Calculated properties

Compound	Symmetry	Case	measured	Method	Remark	Highest phonon wavenumber at q = 0 (without LO–TO splitting) [cm^-1]
wurtzite ZnS	P63mc	-	ZnS (F-43m): highest zone-centre phonon = 277 cm⁻¹ (Raman scattering at room temperature)	GGA-PBEsol	without LO-TO splitting	337
TlRbPb2I6	P4/mmm	-	-	PET-MAD-S 1.6 (machine-learned potential)	without LO-TO splitting	127
Ta2Mo3Co3	Amm2	-	-	PET-OMat-S (machine-learned potential)	without LO-TO splitting	246
ZrMoN2	R-3m	-	-	PET-OMAD-S (machine-learned potential)	without LO-TO splitting	558
4H-germanium	-	strained +5.4% in shear between [1-100] and [11-20]	unstrained Ge (diamond cubic, Fd-3m): highest zone-centre phonon = 300.5 cm⁻¹ (300 K, micro-Raman spectroscopy)	Tersoff (force field)	without LO-TO splitting	340
Ag3SCl	R3	-	-	vdW-DF-cx	without LO-TO splitting	287
TaSe2	-	sheet	-	PET-OMat-S (machine-learned potential)	without LO-TO splitting	255
hexagonal diamond silicon	P63/mmc	under biaxial strain of -1.5% in the (0001) plane	unstrained Si (4-layer polytype, P63/mmc): highest zone-centre phonon = 516 cm⁻¹ (powder, Raman at room temperature)	SCC-DFTB (tight binding)	without LO-TO splitting	515
Sc2InN3	Immm	-2.4% [100] uniaxial strain	-	GGA-PBE	without LO-TO splitting	554
Ga2AlAs3	Imm2	under biaxial strain of +4.5% in the (001) plane	-	PET-OMat-S (machine-learned potential)	without LO-TO splitting	319
TaNbO4	Cmmm	-	-	GGA-PBEsol	without LO-TO splitting	666
Hf5NbN6	C2/m	-	-	PET-OMat-S (machine-learned potential)	without LO-TO splitting	545
CdI2-type platinum diselenide	-	+2% axial strain along [0001] at fixed cross-section	-	rev-vdW-DF2	without LO-TO splitting	219
fluorite-type cobalt disilicide	-	under biaxial strain of -0.5% in the (111) plane	-	LDA	without LO-TO splitting	360
SrCu2PbSe4	Ama2	-	-	PET-OMAD-S (machine-learned potential)	without LO-TO splitting	215
trigonal tellurium	-	strained +4.5% in shear between [1-100] and [0001]	unstrained Te (crystalline tellurium (helical chains), P3121): highest zone-centre phonon = 144 cm⁻¹ (Raman spectroscopy)	optB88-vdW	without LO-TO splitting	128
HfRuTi2O8	C2/m	-	-	MACE-MPA-0 (machine-learned potential)	without LO-TO splitting	711
indium(III) antimonide	Pa-3	-	InSb (zinc blende, F-43m): highest zone-centre phonon = 180 cm⁻¹ (Raman spectroscopy)	CHGNet 0.3.0 (machine-learned potential)	without LO-TO splitting	104
PbGe9	Imm2	-	-	GFN1-xTB (tight binding)	without LO-TO splitting	224
hcp iridium	P63/mmc	under biaxial strain of +2% in the (0001) plane	-	GGA-PBEsol	without LO-TO splitting	205
rock-salt titanium mononitride	-	under biaxial strain of -3% in the (001) plane	-	PET-OMAD-S (machine-learned potential)	without LO-TO splitting	618
Pb8Cd2S5Te5	Cm	-	-	SevenNet-0 (machine-learned potential)	without LO-TO splitting	207
SrCaTi2O6	P4mm	-	-	GGA-PBEsol	without LO-TO splitting	810
TiMoCo6	P-6m2	-	-	SevenNet-l3i5 (machine-learned potential)	without LO-TO splitting	275
HfNbVIrO8	Pmmm	-	-	PET-OMat-S (machine-learned potential)	without LO-TO splitting	762
ZrSe	P63/mmc	-	-	LDA	without LO-TO splitting	234
zinc-blende GaAs	F-43m	-	highest zone-centre phonon = 269 cm⁻¹ (far-infrared ellipsometry)	LDA	without LO-TO splitting	268
chalcopyrite cadmium tin arsenide	I-42d	-	-	optB88-vdW	without LO-TO splitting	207
zirconium(IV) sulfide	-	2D slab	-	r²SCAN	without LO-TO splitting	347
B2 RuAl	Pm-3m	+2.4% uniaxial strain along [110]	-	GGA-PBE	without LO-TO splitting	319
NaAg4Bi2	R-3m	-	-	SevenNet-0 (machine-learned potential)	without LO-TO splitting	131
NaAgSe	P4/nmm	under biaxial strain of -0.75% in the (001) plane	-	MACE-MPA-0 (machine-learned potential)	without LO-TO splitting	161